{"compound": "GaAl₃PAs₃", "space_group": "No. 6", "method": "GFN1-xTB (tight binding)", "cell volume per atom [Å3/atom]": 22.0}
{"compound": "Bi2Te2Se", "system": "sheet", "method": "r2SCAN+D3(BJ)", "remark": "doubtful", "ionisation energy [eV]": 6.17}
{"compound": "TiHfCN", "space_group": "No. 160", "system": "neutral Ti monovacancy, 28 atoms per supercell, pure elements as reference", "method": "DFT (PBEsol)", "ΔEf [eV]": 5.95}
{"compound": "Na2MoO4", "space_group": "Fd-3m", "method": "DFT (PBE)", "cell volume per atom [Å3/atom]": 14.0, "experiment": "volume 13.50 Å³/atom (298 K, diffraction)"}